[PBE] rock-salt CdO: formation energy = -1.0 eV per atom [measured: formation enthalpy = -258.4 kJ/mol (298 K, Kubaschewski thermochemical tables)]
[r2SCAN] Na2MnCl4 (Pbam): largest spin moment on one atom = 4.404 μB
[PBEsol] ordered Si0.875Ge0.125 (No. 215), neutral Si vacancy (V_{Si}) (next to 1 Ge and 3 Si), 32-atom cell (remark: doubtful: the moment doesn't fit the electron count, so bands are partly filled on this k-mesh): calculated gap between filled and empty levels = 0.000 eV
[LDA] In2S3 (No. 167), (0001) surface plane, 5.9 Å film: electron affinity = 4.9 eV
[PBE+D3(BJ)] PtSnSe4 (No. 164), Bi replacing Se (Bi_{Se}) (next to 3 Sn), 1 in 16: density of states within about 0.4 eV of the Fermi level = 0.298 states/eV per atom
[PBEsol] rock-salt BaTe (Fm-3m), (110) surface, 4.9 Å film: ionization potential = 4.4 eV [measured: BaTe (cubic, Fm-3m): ionisation energy = 4.8 eV (298 K, photoelectric threshold)]
[PBEsol] wilkmanite (Ni3Se4) (C2/m), (001) surface, 10.5 Å film: work function = 5.2 eV
[LDA] YAlO3 (R32), Ti substituting for Y, 25% Ti: calculated widest gap near the Fermi level = 2.884 eV, calculated gap between filled and empty levels = 0.123 eV
[r2SCAN] SiSn (Cm), Ge substituting for Si (site 5 of 5), 1 in 15: lattice constant a = 7.381 Å, lattice constant b = 4.263 Å, lattice constant c = 17.53 Å, mean distance from the doped site to its 4 nearest neighbours = 2.642 Å, change in volume per atom = 0.356 %
[PBE] δ′-Al3Li (No. 221), (111) surface plane, 6.9 Å film (remark: doubtful): density of states within about 0.2 eV of the Fermi level = 0.542 states/eV per atom
[PBE] Mo4TaSc (No. 216), Pb replacing Ta (Pb_{Ta}), 1 in 4: density of states within about 0.4 eV of the Fermi level = 0.682 states/eV per atom
[PET-OMat-S (machine-learned potential)] TlBS3 (No. 14), (010) surface plane, 5.9 Å film: surface energy = 0.0 J/m²
[WC] L12 Au3Pt, (111) surface plane, 7.0 Å film (remark: doubtful: it includes the strain energy of another functional's geometry): surface energy = 1.2 J/m²
[PET-OMat-S (machine-learned potential)] B5P3As2 (No. 44): bulk modulus = 139 GPa
[r2SCAN] ZrTa4C5 (R-3m): lattice constant a = 3.186 Å, lattice constant c = 39.07 Å
[PET-MAD-S 1.6 (machine-learned potential)] Ba4H3FCl4 (No. 121): bulk modulus = 37 GPa
[PBE] CuBe2 (No. 227): density of states within about 0.4 eV of the Fermi level = 0.165 states/eV per atom
[SevenNet-0 (machine-learned potential)] Ba2ZrNbO6 (P4/mmm), N substituting for O (next to 2 Nb), 1 in 24: substitution energy = 2.4 eV
[PBEsol] FeSe, sheet (remark: doubtful): work function = 4.4 eV
[PBEsol] cubic Gd2O3: formation energy = -3.5 eV per atom [measured: formation enthalpy = -1818 kJ/mol]
[LDA] alpha-Ti, (10-10) surface plane, 5.0 Å film (remark: doubtful: it includes the strain energy of another functional's geometry): surface energy = 2.3 J/m² [measured: Ti (P63/mmc): mean surface energy = 1.7 J/m²]
[PBE] MgTiAgTl, (110) film, about 10 Å thick, with In for the outermost Tl: work function = 4.1 eV
[PBEsol] Sn2SiGe3 (P3m1), Sb substituting for Sn (next to 3 Ge and 1 Si), 1 in 8: density of states within about 0.4 eV of the Fermi level = 0.199 states/eV per atom
[WC] MoWGe2Si2 (No. 12), (100) surface plane, 4.0 Å film (remark: doubtful: it includes the strain energy of another functional's geometry): surface energy = 1.9 J/m²